{"formula": "trigonal Co₃Zn₂Ge", "sg": "P3̄m1", "xc": "PET-OMat-S (machine-learned potential)", "atomic volume [Å³/atom]": 11.8}
{"formula": "MnFe3", "sg": "R-3m", "xc": "MACE-MPA-0 (machine-learned potential)", "atomic volume [Å³/atom]": 11.4}
{"formula": "rhombohedral C (carbon)", "sg": "R3̄m", "case": "ε_[0001] = +0.5%, uniaxial", "xc": "GFN1-xTB (tight binding)", "atomic volume [Å³/atom]": 8.6, "lab value": "unstrained C (Fd-3m): volume 5.67 Å³/atom (313 K, diffraction)"}
{"formula": "orthorhombic Al₄N₂PSb", "sg": "Amm2", "xc": "DFT-PBEsol", "atomic volume [Å³/atom]": 16.0}
{"formula": "monoclinic Mg₄CdZnS₆", "sg": "P2/m", "case": "at a pressure of 4 GPa", "xc": "DFT (r2SCAN)", "atomic volume [Å³/atom]": 17.1}
{"formula": "triclinic C₄H₂₀B₄F₂N₂O₆", "sg": "P1̄", "case": "at a pressure of 3 GPa", "xc": "r2SCAN+D3(BJ)", "atomic volume [Å³/atom]": 7.0}
{"formula": "orthorhombic LaFe", "sg": "Cmcm", "xc": "DFT (r2SCAN)", "atomic volume [Å³/atom]": 24.8}
{"formula": "tetragonal ScRuZn₅", "sg": "P4/mmm", "case": "biaxial ε∥ = -1.2%, (001) plane", "xc": "r2SCAN+D3(BJ)-ATM", "atomic volume [Å³/atom]": 16.3}
{"formula": "CuInSTe", "sg": "R3m", "xc": "DFT (r2SCAN)", "atomic volume [Å³/atom]": 25.9}
{"formula": "quaternary Heusler CrFeCoGe", "sg": "F-43m", "xc": "MACE-MPA-0 (machine-learned potential)", "atomic volume [Å³/atom]": 11.7}
{"formula": "orthorhombic CoVO₄", "sg": "Cmmm", "case": "biaxial ε∥ = -1%, (100) plane", "xc": "DFT (r2SCAN)", "atomic volume [Å³/atom]": 8.9}
{"formula": "monoclinic C₆H₅FN₂S₂", "sg": "P2₁/c", "xc": "rVV10", "atomic volume [Å³/atom]": 11.0}
{"formula": "scheelite-type barium tungstate", "case": "biaxial ε∥ = +2%, (100) plane", "xc": "DFT-PBEsol", "atomic volume [Å³/atom]": 16.8}
{"formula": "tetragonal CoPt₅Zn₄", "sg": "P4/mmm", "xc": "SevenNet-0 (machine-learned potential)", "atomic volume [Å³/atom]": 14.6}
{"formula": "trigonal Ge₃Sn₈C", "sg": "P3m1", "case": "biaxial ε∥ = -1.5%, (0001) plane", "xc": "PET-OMat-S (machine-learned potential)", "atomic volume [Å³/atom]": 29.3}
{"formula": "hexagonal CaRh₃Ge₂", "sg": "P6/mmm", "case": "ε_[0001] = -1%, uniaxial", "xc": "HISS", "atomic volume [Å³/atom]": 16.8}
{"formula": "trigonal Ti₂SiMoC₄", "sg": "P3m1", "xc": "DFT-PBEsol", "atomic volume [Å³/atom]": 12.1}
{"formula": "hexagonal HfCo₃B₂", "sg": "P6/mmm", "xc": "hybrid DFT (HSE06)", "atomic volume [Å³/atom]": 9.9, "lab value": "volume 10.27 Å³/atom (diffraction)"}
{"formula": "MgAu2F8", "sg": "I422", "xc": "PET-MAD-S 1.6 (machine-learned potential)", "atomic volume [Å³/atom]": 13.3, "lab value": "MgAu2F8 (P21/c): volume 14.02 Å³/atom (diffraction)"}
{"formula": "orthorhombic Pt₂Ag₅Au₅", "sg": "Pmmm", "case": "ε_[010] = +2%, uniaxial", "xc": "DFT-PBEsol", "atomic volume [Å³/atom]": 16.5}
{"formula": "triclinic Zn₃STe₂", "sg": "P1", "xc": "DFT (r2SCAN)", "atomic volume [Å³/atom]": 23.1}
{"formula": "rhombohedral Ru₃AlCo₃", "sg": "R3m", "xc": "PET-OMat-S (machine-learned potential)", "remark": "not the ground state", "atomic volume [Å³/atom]": 12.8}
{"formula": "orthorhombic Rb₂PtBrCl₂I", "sg": "Amm2", "xc": "DFT (r2SCAN)", "atomic volume [Å³/atom]": 35.8}
{"formula": "monoclinic Ge (germanium)", "sg": "C2/m", "xc": "DFT-PBEsol", "atomic volume [Å³/atom]": 23.8, "lab value": "Ge (Fd-3m): volume 22.63 Å³/atom (298 K, diffraction)"}
{"formula": "trigonal MgHfN₂", "sg": "P3m1", "case": "biaxial ε∥ = -0.5%, (112̄0) plane", "xc": "DFT (r2SCAN)", "atomic volume [Å³/atom]": 12.3}
{"formula": "rhombohedral RbBr₃ (rubidium tribromide)", "sg": "R3̄m", "xc": "DFT-PBEsol", "atomic volume [Å³/atom]": 51.0}
{"formula": "trigonal Ta₂TiSi₂C₅", "sg": "P3m1", "case": "at a pressure of 15 GPa", "xc": "DFT (r2SCAN)", "atomic volume [Å³/atom]": 11.6}
{"formula": "hcp Ar", "sg": "P63/mmc", "xc": "r2SCAN+D3(BJ)", "remark": "doubtful: two programs disagree under rVV10", "atomic volume [Å³/atom]": 37.1}
{"formula": "rhombohedral Mg₂Fe₃Ga", "sg": "R3̄m", "xc": "hybrid DFT (HSE06)", "atomic volume [Å³/atom]": 16.0}
{"formula": "orthorhombic Ag₂GeSSe₂", "sg": "Cmc2₁", "case": "biaxial ε∥ = -1.2%, (001) plane", "xc": "hybrid DFT (HSE06)", "atomic volume [Å³/atom]": 24.4}
{"formula": "hexagonal TiWMo₂Co₁₂", "sg": "P6̄m2", "xc": "PET-OMat-S (machine-learned potential)", "atomic volume [Å³/atom]": 11.5}
{"formula": "cubic WAg", "sg": "Pm3̄m", "case": "at a pressure of 3 GPa", "xc": "EAM (force field)", "atomic volume [Å³/atom]": 16.3}